GGA-PBEsol run on K3TaNb2O9 [P4mm], +3% uniaxial strain along [110] finished: mean atomic volume = 12.9 A^3/atom
GGA-PBEsol run on Cd2MnTe3 [Cm], +2% uniaxial strain along [010] finished: mean atomic volume = 32.4 A^3/atom
GGA-PBEsol run on CaCdCo₄O₈ [No. 216], +2% (001) biaxial strain finished: computed band gap = 0.50 eV
GGA-PBE run on 2H-ScCuO2 [P63/mmc] finished: static dielectric constant = 14.1
GGA-PBE run on SnPt₂S₆ [No. 164] (remark: doubtful: the gap is so narrow that the bands may be inverted) finished: hole effective mass m_h* harmonically averaged over directions = 1.209 m_e
GGA-PBE run on Mg₃CO [No. 67], at p = 8 GPa finished: mean density of states in a window of roughly ±0.2 eV centred on E_F = 0.090 states/eV per atom
GGA-PBE run on TiAl2 [Cmmm], +1.2% uniaxial strain along [100] finished: mean atomic volume = 16.1 A^3/atom; vs experiment: unstrained TiAl2 (Cmmm): volume 16.09 Å³/atom (diffraction)
GGA-PBEsol run on SrLuAl₄Ge₄ [No. 10], +0.8% (001) biaxial strain finished: computed band gap = 0.00 eV